DFT results

At the r²SCAN level, ZrSnPo [P4/nmm, #129] shows a magnetic moment per atom of 0.00 μB/atom.
According to r2SCAN+D4, zirconium tungsten molybdate (ZrWMoO$_{8}$) [P3m1, #156] has a formation energy per atom of -2.61 eV per atom.
According to GW (G0W0 from r2SCAN), SnGeF$_{4}$ [P2$_{1}$, #4] (start: r²SCAN) has a theoretical E$_{g}$ of 6.18 eV.
At the HSE06 level, lakargiite (calcium zirconate) shows a total (electronic + ionic) dielectric constant of 37.7. Measurements on it find a static permittivity of 28 (ceramic, 293 K, at 5 GHz).
At the r²SCAN level, potassium magnesium chloride (KMgCl$_{3}$) [P4/mbm, #127] shows a mass density of 2.33 g/cm³, a signed distance to the hull of all other phases (positive above) of 13 meV atom⁻¹ and a cohesion energy of 3.50 eV per atom. Measurements on KMgCl3 (phase not stated) find a density of 2.2 g/cm³.
At the r2SCAN+rVV10 level, Sr$_{2}$Ge$_{2}$SeS$_{3}$ [P2$_{1}$, #4] shows a formation energy per atom of -1.40 eV per atom.
At the r2SCAN+rVV10 level, lithium tetrahydroberyllate (Li$_{2}$BeH$_{4}$) [I$\bar{4}$, #82] shows a mean atomic volume of 9.2 Å³/atom. In the lab, Li2BeH4 (P21/c) shows a volume of 8.76 Å³/atom (293 K, diffraction).
According to the Bethe-Salpeter equation (on r2SCAN's bands), Cs$_{2}$RbCoCl$_{6}$ [Fm$\bar{3}$m, #225] has a S$_{1}$ exciton binding energy (BSE) of 2.793 eV, a splitting between the lowest singlet and the lowest bright exciton of 1892 meV and a singlet–triplet energy gap ΔE$_{ST}$ of 626.1 meV.
According to r2SCAN+rVV10, Ag$_{2}$BaSe$_{2}$ [P$\bar{3}$m1, #164] has a formation energy per atom of -1.03 eV per atom.
According to DD-r2SCANH with spin-orbit coupling, lithium zinc nitride (LiZnN) [F$\bar{4}$3m, #216] has a theoretical E$_{g}$ of 2.12 eV. In experiments on it, the band gap is 1.98 eV (photoacoustic spectroscopy).
According to r²SCAN, Lu2BiThO4 [P4/mmm] has a mean atomic volume of 17.6 Å³/atom.
According to HSE06, on the structure from r2SCAN, of the electrons alone, at long wavelengths, Ra$_{2}$MgF$_{6}$ [Fm$\bar{3}$m, #225] has a refractive index n (HSE06) of 1.540 and a HSE06 birefringence of 0.000.
At the HSE06 level, SrZnAsH [P3m1, #156] shows a theoretical direct gap E$_{g}$^dir of 2.03 eV, a mass density of 5.08 g/cm³ and a signed distance to the hull of all other phases (positive above) of -71 meV atom⁻¹.
At the r²SCAN level, Ca$_{2}$NiRhH$_{6}$ [Fm$\bar{3}$m, #225] shows a mass density of 4.52 g/cm³, a signed distance to the hull of all other phases (positive above) of 8 meV atom⁻¹, a cohesion energy of 3.42 eV per atom and a density of states at the Fermi level of 0.16 per eV per atom.
At the r2SCAN+rVV10 level, CsW$_{2}$S$_{4}$ [P$\bar{1}$, #2] (NM calculation) shows a mean atomic volume of 22.9 Å³/atom.
At the r²SCAN level, LaOS [C2/m, #12] shows a formation energy per atom of -2.70 eV per atom.
According to r2SCAN+rVV10, Mg(ClO2)2 [P21] has a magnetic moment per atom of 0.00 μB/atom.
According to r2SCAN+rVV10, Hf3Cl10 [Cm] has a mean atomic volume of 25.3 Å³/atom.
At the r2SCAN+rVV10 level, Ba$_{4}$ZrTi$_{3}$O$_{12}$ [R3m, #160] shows a mass density of 6.15 g/cm³, a signed distance to the hull of all other phases (positive above) of 4 meV atom⁻¹ and a cohesion energy of 6.72 eV per atom.
At the r²SCAN level, MgPd$_{6}$SnB [P4/nmm, #129] shows a mass density of 9.81 g/cm³, a signed distance to the hull of all other phases (positive above) of -9 meV atom⁻¹, a cohesion energy of 4.50 eV per atom and a density of states at the Fermi level of 0.35 per eV per atom.
According to PBEsol, at 300 K with vibrations, Cu$_{3}$Si$_{5}$P$_{8}$ [Pmm2, #25] has a finite-temperature volume V at 300 K (DFT-PBEsol, vibrations included) of 17.73 Å³/atom.
At the HSE06 level, Cs$_{2}$AgPBr$_{6}$ [Fm$\bar{3}$m, #225] shows a theoretical E$_{g}$ of 1.03 eV.
According to r2SCAN+rVV10, Cu$_{2}$MnHfS$_{4}$ [Pm, #6] has a mean atomic volume of 18.0 Å³/atom.
According to r²SCAN, CoNiSi$_{4}$ [R$\bar{3}$m, #166] has a mass density of 5.04 g/cm³, a signed distance to the hull of all other phases (positive above) of -20 meV atom⁻¹, a cohesion energy of 5.09 eV per atom and a density of states at the Fermi level of 0.17 per eV per atom.